Task: estimate the r2SCAN result for Zr3TiS8 (space group R-3m, No. 166).
Answer: density 3.505 g/cm³, mean distance to the nearest neighbour 2.501 Å, lattice constant a 7.377 Å, lattice constant c 17.43 Å, mean distance from Ti to its 6 nearest neighbours 2.456 Å and mean distance from Zr to its 6 nearest neighbours 2.564 Å

Task: estimate the r2SCAN result for Ba2SrWO6 (space group I4/m, No. 87).
Answer: density 6.713 g/cm³, mean distance to the nearest neighbour 2.148 Å, lattice constant a 6.036 Å, lattice constant c 8.720 Å and mean distance from the Sr site to its 6 nearest neighbours 2.431 Å

When NaAuF4 (I4/mcm) is measured, the density is 5.88 g/cm³ (KBrF4 type, powder, X-ray density) and a = 5.64, c = 10.49 Å (powder diffraction).
Task: estimate the r2SCAN result for NaAuF4 (sodium tetrafluoroaurate) (space group I4/mcm, No. 140).
Answer: density 5.977 g/cm³, mean distance to the nearest neighbour 2.018 Å, lattice constant a 5.614 Å, lattice constant c 10.44 Å and mean distance from Au to its 4 nearest neighbours 1.938 Å

Q: What does HSE06 give for MgHgTe2 (space group Amm2, No. 38)?
A: The density is 5.713 g/cm³, the mean distance to the nearest neighbour is 2.817 Å, the lattice constant a is 4.632 Å, the lattice constant b is 9.258 Å, the lattice constant c is 13.02 Å and the mean distance from Hg to its 6 nearest neighbours is 3.006 Å.

Q: What does PBEsol give for Mo6GeSi2 (space group P-62m)?
A: The density is 8.910 g/cm³, the mean distance to the nearest neighbour is 2.551 Å, the lattice constant a is 6.964 Å, the lattice constant c is 3.126 Å and the mean distance from the Mo site to its first shell of neighbours is 2.702 Å.

Task: estimate the r2SCAN result for BaMg2O3 (space group P-3m1, No. 164).
Answer: density 5.119 g/cm³, mean distance to the nearest neighbour 2.273 Å, lattice constant a 3.255 Å, lattice constant c 8.268 Å and mean distance from the Ba site to its 6 nearest neighbours 2.612 Å

Task: estimate the r2SCAN result for Sn3ZnO4 (space group Pm, No. 6).
Answer: density 5.151 g/cm³, lattice constant a 5.644 Å, lattice constant b 3.320 Å and β of the conventional cell 92.86 °

Task: estimate the PBEsol result for MgGeAs2 (space group I-42d).
Answer: density 4.157 g/cm³, mean distance to the nearest neighbour 2.483 Å, lattice constant a 5.973 Å, lattice constant c 11.05 Å and mean distance from the Ge site to its 4 nearest neighbours 2.439 Å

Task: estimate the r2SCAN result for K3PSe3S (space group Cm, No. 8).
Answer: density 2.780 g/cm³, mean distance to the nearest neighbour 2.514 Å, lattice constant a 8.325 Å, lattice constant b 11.22 Å, lattice constant c 6.739 Å and β of the conventional cell 127.7 °

Task: estimate the r2SCAN result for MgAuZn2 (space group P4/mmm).
Answer: density 9.182 g/cm³, mean distance to the nearest neighbour 2.801 Å, lattice constant a 3.961 Å, lattice constant c 4.058 Å and mean distance from the Au site to its 12 nearest neighbours 2.824 Å

Task: estimate the PBEsol result for Pb3SSeTe (space group P3m1, No. 156).
Answer: density 8.204 g/cm³, mean distance to the nearest neighbour 3.037 Å, lattice constant a 4.347 Å, lattice constant c 10.64 Å and mean distance from the Pb site to its first shell of neighbours 3.078 Å

Q: What does PBEsol give for Au2SbSn (space group Pm, No. 6)?
A: The density is 12.10 g/cm³, the mean distance to the nearest neighbour is 2.807 Å, the lattice constant a is 4.146 Å, the lattice constant b is 3.887 Å, the lattice constant c is 5.608 Å and the β of the conventional cell is 105.6 °.